At the PBEsol level, substitutional yttrium on the calcium site (Y_{Ca}) in Ca2MnNi4Ge3 (No. 21) (1 in 6) (remark: not the ground state) shows a unit-cell parameter a of 5.583 Å, a unit-cell edge length b of 5.591 Å, a c-axis length of 10.01 Å, an average distance from the impurity site to the 16 nearest atoms of 3.099 Å and a relative change in mean atomic volume of -0.353 %. According to r²SCAN, substitutional tungsten on the niobium site (W_{Nb}) in NbCo4Ni (No. 216) (1 in 4) has a unit-cell parameter a of 6.584 Å, an average distance from the impurity site to the 16 nearest atoms of 2.732 Å and a relative change in mean atomic volume of -0.775 %. According to PBEsol, substitutional tin on the tantalum site (Sn_{Ta}) in M'-type GdTaO4 (1 in 4) has a unit-cell parameter a of 5.168 Å, a unit-cell edge length b of 5.468 Å, a c-axis length of 5.343 Å, an average distance from the impurity site to the 6 nearest atoms of 2.097 Å and a relative change in mean atomic volume of 0.589 %. According to r²SCAN, Ag substituting for Cu in CaCuPtO4 (Imma) (1 in 4) has a unit-cell parameter a of 6.055 Å, a unit-cell edge length b of 6.258 Å, a c-axis length of 9.677 Å, an average distance from the impurity site to the 4 nearest atoms of 2.227 Å and a relative change in mean atomic volume of 2.385 %. At the r2SCAN+rVV10 level, ZrWS3Se (No. 6) shows a unit-cell parameter a of 5.994 Å, a unit-cell edge length b of 3.438 Å, a c-axis length of 6.001 Å, a calculated density of 6.046 g/cc, an average distance from each atom to its closest neighbor of 2.477 Å and a mean separation ⟨d⟩ between tungsten and its 6 closest neighbors of 2.464 Å. According to HSE06, substitutional hydrogen on the oxygen site (H_{O}) (next to 2 Sc and 1 Ta) in wolframite-type ScTaO4 (No. 13) (1 in 16) has a unit-cell parameter a of 4.789 Å, a unit-cell edge length b of 5.666 Å, a c-axis length of 5.139 Å, an average distance from the impurity site to the 3 nearest atoms of 2.122 Å and a relative change in mean atomic volume of -0.036 %. According to r²SCAN, substitutional zinc on the cobalt site (Zn_{Co}) in FeCoAl2 (No. 123) (1 in 8) (remark: doubtful) has a unit-cell parameter a of 4.068 Å, a c-axis length of 2.850 Å, an average distance from the impurity site to the 8 nearest atoms of 2.584 Å and a relative change in mean atomic volume of 0.190 %. According to rev-vdW-DF2, Ce2GeCl2 (No. 164) has a unit-cell parameter a of 4.215 Å, a c-axis length of 9.055 Å, a calculated density of 5.052 g/cc, an average distance from each atom to its closest neighbor of 2.898 Å and a mean separation ⟨d⟩ between chlorine and its 3 closest neighbors of 2.882 Å. At the r²SCAN level, Hf substituting for Zr in LaZrTe3 (C2/m) (1 in 6) shows a unit-cell parameter a of 15.82 Å, a unit-cell edge length b of 4.180 Å, a c-axis length of 11.68 Å, an average distance from the impurity site to the 6 nearest atoms of 2.906 Å and a relative change in mean atomic volume of -0.171 %. According to PBEsol, Mg3HgSSe3 (No. 6) has a unit-cell parameter a of 6.801 Å, a unit-cell edge length b of 4.208 Å, a c-axis length of 7.234 Å, a calculated density of 4.351 g/cc, an average distance from each atom to its closest neighbor of 2.521 Å and an angle between the a and c axes of the conventional cell of 90.00 degrees. According to r²SCAN, Bi substituting for Pt (site 1 of 3) in PtS (P42/m) (12.5% Bi) has a unit-cell parameter a of 6.574 Å, a c-axis length of 6.731 Å, an average distance from the impurity site to the 4 nearest atoms of 2.690 Å and a relative change in mean atomic volume of 5.537 %. According to r²SCAN, Ag2Cu7 (R-3) has a unit-cell parameter a of 4.584 Å, a c-axis length of 19.07 Å, a calculated density of 9.480 g/cc, an average distance from each atom to its closest neighbor of 2.542 Å and a smallest interatomic separation of 2.490 Å. At the HSE06 level, substitutional titanium on the aluminum site (Ti_{Al}) (site 2 of 3) in Al4CO4 (No. 36) (1 in 24) shows a unit-cell parameter a of 5.753 Å, a unit-cell edge length b of 8.602 Å, a c-axis length of 9.150 Å, an average distance from the impurity site to the 4 nearest atoms of 1.978 Å and a relative change in mean atomic volume of 1.530 %. At the r²SCAN level, In6NP2As3 (P1) shows a unit-cell parameter a of 4.136 Å, a unit-cell edge length b of 7.186 Å and a c-axis length of 10.94 Å. According to r²SCAN, substitutional oxygen on the sulfur site (O_{S}) (next to 4 Bi) in SrBi2S4 (No. 63) (1 in 16) (remark: doubtful: the cell's symmetry or starting geometry may have kept it from a lower structure) has a unit-cell parameter a of 4.022 Å, a unit-cell edge length b of 13.18 Å, a c-axis length of 13.74 Å, an average distance from the impurity site to the 4 nearest atoms of 2.631 Å and a relative change in mean atomic volume of -1.400 %. According to HSE06, HfGeO4 (No. 88) has a unit-cell parameter a of 4.852 Å, a c-axis length of 10.51 Å, a calculated density of 8.460 g/cc, an average distance from each atom to its closest neighbor of 1.828 Å and a smallest interatomic separation of 1.768 Å. Measurements on HfGeO4 (I41/a) find a = 4.862, c = 10.497 Å (diffraction). At the r²SCAN level, substitutional hafnium on the niobium site (Hf_{Nb}) (site 2 of 2) in ordered Ta0.5Nb2.5Ir (No. 115) (1 in 20) shows a unit-cell parameter a of 5.148 Å, a c-axis length of 5.170 Å, an average distance from the impurity site to the 14 nearest atoms of 3.011 Å and a relative change in mean atomic volume of 0.440 %. According to PBEsol, substitutional manganese on the nickel site (Mn_{Ni}) (next to 9 Ni and 3 Si) in Ni5Si (No. 189) (1 in 30) has a unit-cell parameter a of 4.252 Å, a c-axis length of 3.988 Å, an average distance from the impurity site to the 12 nearest atoms of 2.460 Å and a relative change in mean atomic volume of 0.597 %. At the r²SCAN level, substitutional lead on the magnesium site (Pb_{Mg}) in BaMgAg (No. 62) (1 in 8) shows a unit-cell parameter a of 8.083 Å, a unit-cell edge length b of 4.958 Å, a c-axis length of 9.192 Å, an average distance from the impurity site to the 4 nearest atoms of 3.156 Å and a relative change in mean atomic volume of -0.301 %. According to r²SCAN, Mn substituting for Mo in Ta5Mo (P-3m1) (1 in 6) has a unit-cell parameter a of 4.623 Å, a c-axis length of 5.664 Å, an average distance from the impurity site to the 8 nearest atoms of 2.772 Å and a relative change in mean atomic volume of -0.749 %. According to r²SCAN, Br substituting for Se in Zn4S3Se (P63mc) (1 in 6) has a unit-cell parameter a of 3.873 Å, a c-axis length of 25.47 Å, an average distance from the impurity site to the 4 nearest atoms of 2.664 Å and a relative change in mean atomic volume of 1.708 %. At the r²SCAN level, substitutional niobium on the hafnium site (Nb_{Hf}) in HfZrTi2N4 (No. 166) (1 in 4) shows a unit-cell parameter a of 3.117 Å, a c-axis length of 30.34 Å, an average distance from the impurity site to the 6 nearest atoms of 2.243 Å and a relative change in mean atomic volume of -0.595 %. At the PBEsol level, substitutional bromine on the tellurium site (Br_{Te}) in Cu3NiTe4 (No. 215) (1 in 16) shows a unit-cell parameter a of 5.614 Å, an average distance from the impurity site to the 4 nearest atoms of 2.765 Å and a relative change in mean atomic volume of -1.044 %. At the HSE06 level, In4S3Se3 (C2) shows a unit-cell parameter a of 11.71 Å, a unit-cell edge length b of 6.750 Å, a c-axis length of 7.219 Å, a calculated density of 5.509 g/cc, an average distance from each atom to its closest neighbor of 2.586 Å and an angle between the a and c axes of the conventional cell of 123.1 degrees. At the PBEsol level, Ru2CoNi (No. 47) shows a unit-cell parameter a of 2.568 Å, a unit-cell edge length b of 3.608 Å, a c-axis length of 5.124 Å, a calculated density of 11.19 g/cc, an average distance from each atom to its closest neighbor of 2.550 Å and a mean separation ⟨d⟩ between ruthenium and its 12 closest neighbors of 2.560 Å. According to r²SCAN, substitutional rubidium on the strontium site (Rb_{Sr}) in Sr2CaO3 (No. 164) (1 in 8) has a unit-cell parameter a of 3.577 Å, a c-axis length of 8.822 Å, an average distance from the impurity site to the 6 nearest atoms of 2.715 Å and a relative change in mean atomic volume of 1.764 %. At the r²SCAN level, substitutional iron on the silicon site (Fe_{Si}) (site 1 of 3) in Nb5Si3 (No. 69) (1 in 12) shows a unit-cell parameter a of 9.325 Å, a unit-cell edge length b of 9.327 Å, a c-axis length of 11.88 Å, an average distance from the impurity site to the 10 nearest atoms of 2.785 Å and a relative change in mean atomic volume of 0.320 %. At the r²SCAN level, substitutional aluminum on the gallium site (Al_{Ga}) (next to 6 Cr, 4 Ga and 4 Mn) in Cr3MnGa2 (No. 99) (1 in 8) shows a unit-cell parameter a of 2.908 Å, a c-axis length of 8.535 Å, an average distance from the impurity site to the 14 nearest atoms of 2.688 Å and a relative change in mean atomic volume of 0.015 %. At the r2SCAN+D3(BJ) level, Ag substituting for Te in hexagonal GaTe (P63/mmc) (1 in 16) shows a unit-cell parameter a of 4.051 Å, a c-axis length of 16.77 Å, an average distance from the impurity site to the 3 nearest atoms of 2.593 Å and a relative change in mean atomic volume of -2.200 %. According to r²SCAN, substitutional oxygen on the phosphorus site (O_{P}) (site 3 of 3) in In4P2AsSb (No. 25) (1 in 8) has a unit-cell parameter a of 4.306 Å, a unit-cell edge length b of 17.29 Å, a c-axis length of 6.014 Å, an average distance from the impurity site to the 4 nearest atoms of 2.301 Å and a relative change in mean atomic volume of -2.210 %. According to r²SCAN, substitutional bismuth on the calcium site (Bi_{Ca}) in CaLaCuSSe2 (No. 63) (1 in 6) has a unit-cell parameter a of 4.078 Å, a unit-cell edge length b of 13.01 Å, a c-axis length of 10.95 Å, an average distance from the impurity site to the 6 nearest atoms of 3.011 Å and a relative change in mean atomic volume of 0.805 %. According to r²SCAN, substitutional rhenium on the germanium site (Re_{Ge}) in FeGe2 (No. 140) (1 in 16) has a unit-cell parameter a of 5.931 Å, a c-axis length of 4.887 Å, an average distance from the impurity site to the 15 nearest atoms of 2.855 Å and a relative change in mean atomic volume of -0.234 %.